Simulation summary

At the EAM (force field) level, CuAl2-type NiTa<sub>2</sub> (I4/mcm) (remark: without LO-TO splitting) shows a highest optical phonon frequency at Γ of 301 1/cm.

At the SOGGA level, ZnCuAu<sub>2</sub> (P4/mmm) (remark: without LO-TO splitting) shows a highest optical phonon frequency at Γ of 184 1/cm.

According to hybrid DFT (HSE06), Nb<sub>3</sub>N (P-6m2) (remark: without LO-TO splitting) has a highest optical phonon frequency at Γ of 575 1/cm.

At the rVV10 level, tungsten(V) oxytribromide (C2/m) (uniaxial strain ∥ [100]: -2%) (remark: without LO-TO splitting) shows a highest optical phonon frequency at Γ of 534 1/cm.

At the PET-OMAD-S (machine-learned potential) level, V<sub>2</sub>TiC<sub>2</sub> (Immm) (remark: without LO-TO splitting) shows a highest optical phonon frequency at Γ of 704 1/cm.

At the DFT-PBEsol level, Cd4S2SeTe (I-42m) (remark: without LO-TO splitting) shows a highest optical phonon frequency at Γ of 266 1/cm.

According to DFT-PBEsol, Ta<sub>2</sub>BaF<sub>6</sub> (P-31m) (remark: without LO-TO splitting) has a highest optical phonon frequency at Γ of 498 1/cm.

At the DFT (r2SCAN) level, In2O3 (Pbcn) (remark: without LO-TO splitting) shows a highest optical phonon frequency at Γ of 619 1/cm. As measured, In2O3 (cubic bixbyite, Ia-3) has a highest zone-centre phonon of 628 cm⁻¹ (powder, 300 K, Raman scattering).

At the DFT-PBEsol level, V<sub>2</sub>TiSb (P4<sub>2</sub>/mmc) (remark: without LO-TO splitting) shows a highest optical phonon frequency at Γ of 317 1/cm.

At the rev-vdW-DF2 level, SnCdSe2 (P63mc) (on the lattice of SnZnSe2) (remark: without LO-TO splitting) shows a highest optical phonon frequency at Γ of 216 1/cm.

According to DFT-PBEsol, Zn<sub>2</sub>PdHf (F-43m) (remark: without LO-TO splitting) has a highest optical phonon frequency at Γ of 183 1/cm.

According to DFT (r2SCAN), ordered Cd<sub>0.25</sub>Zn<sub>0.75</sub>S<sub>0.75</sub>Se<sub>0.25</sub> (R3m) (shear strain of +3% between the [0001] and [11-20] directions) (remark: without LO-TO splitting) has a highest optical phonon frequency at Γ of 338 1/cm.

At the DFT (r2SCAN) level, CuAu-I-type NiMn (remark: without LO-TO splitting) shows a highest optical phonon frequency at Γ of 263 1/cm.

According to DFT-PBEsol, RhTi<sub>2</sub>Mg (P4mm) (at 6 gigapascals) (remark: without LO-TO splitting) has a highest optical phonon frequency at Γ of 327 1/cm.

According to DFT (r2SCAN), ordered In<sub>0.6</sub>Al<sub>0.4</sub>P<sub>0.6</sub>Sb<sub>0.4</sub> (R3m) (keeping the In<sub>3</sub>Al<sub>2</sub>As<sub>3</sub>Sb<sub>2</sub> lattice) (remark: without LO-TO splitting) has a highest optical phonon frequency at Γ of 400 1/cm.

At the DFT-PBEsol level, Mn<sub>2</sub>PtFe<sub>3</sub> (Cmmm) (keeping the Fe<sub>3</sub>PtPd<sub>2</sub> lattice) (remark: without LO-TO splitting) shows a highest optical phonon frequency at Γ of 269 1/cm.

According to DFT-PBEsol, Ga3P2As (P3m1) (-1.5% biaxial strain in the (0001) plane) (remark: without LO-TO splitting) has a highest optical phonon frequency at Γ of 371 1/cm.

According to PET-OMat-S (machine-learned potential), Mo<sub>2</sub>Ti<sub>2</sub>C<sub>3</sub> (C2/m) ((001) in-plane biaxial strain of +2.25%) (remark: without LO-TO splitting) has a highest optical phonon frequency at Γ of 707 1/cm.

According to hybrid DFT (HSE06), ordered AgGaSe<sub>0.5</sub>S<sub>0.5</sub>Te (C2) (remark: without LO-TO splitting) has a highest optical phonon frequency at Γ of 323 1/cm.

According to DFT (r2SCAN), TiSiO4 (Pnc2) (remark: without LO-TO splitting) has a highest optical phonon frequency at Γ of 875 1/cm.

At the DFT (r2SCAN) level, Ta (Pm-3n) (remark: without LO-TO splitting) shows a highest optical phonon frequency at Γ of 230 1/cm.

At the HSE06+D3(BJ) level, platinum ditelluride (P-3m1) (remark: without LO-TO splitting) shows a highest optical phonon frequency at Γ of 188 1/cm.

At the DFT-PBEsol level, Ag<sub>4</sub>Au (I4/m) (remark: without LO-TO splitting) shows a highest optical phonon frequency at Γ of 159 1/cm.

At the DFT (r2SCAN) level, full-Heusler FeCo<sub>2</sub>Si (uniaxial strain ∥ [001]: -1.2%) (remark: without LO-TO splitting) shows a highest optical phonon frequency at Γ of 336 1/cm.

At the SOGGA level, Ca<sub>2</sub>NaPO (P4/mmm) (remark: without LO-TO splitting) shows a highest optical phonon frequency at Γ of 496 1/cm.

According to DFT (r2SCAN), YGeBi (Cmcm) (remark: without LO-TO splitting) has a highest optical phonon frequency at Γ of 181 1/cm.

At the DFT (r2SCAN) level, BiIn<sub>2</sub>WO<sub>8</sub> (Cmmm) (remark: without LO-TO splitting) shows a highest optical phonon frequency at Γ of 818 1/cm.

At the DFT-PBEsol level, NiRu<sub>2</sub>W (I4/mmm) (remark: without LO-TO splitting) shows a highest optical phonon frequency at Γ of 216 1/cm.

According to MACE-MPA-0 (machine-learned potential), InScAlN<sub>3</sub> (P2/m) (remark: without LO-TO splitting) has a highest optical phonon frequency at Γ of 617 1/cm.

According to DFT-PBEsol, ordered In<sub>0.4</sub>Ga<sub>0.6</sub>As<sub>0.4</sub>Sb<sub>0.6</sub> (R3m) ((10-10) in-plane biaxial strain of +0.5%) (remark: without LO-TO splitting) has a highest optical phonon frequency at Γ of 243 1/cm.

At the DFT (r2SCAN) level, Ni3Cu2Ge (Cmmm) (remark: without LO-TO splitting) shows a highest optical phonon frequency at Γ of 277 1/cm.

At the DFT-PBEsol level, Al<sub>7</sub>As<sub>2</sub>Sb<sub>5</sub> (R3m) (uniaxial strain ∥ [11-20]: +2%) (remark: without LO-TO splitting) shows a highest optical phonon frequency at Γ of 357 1/cm.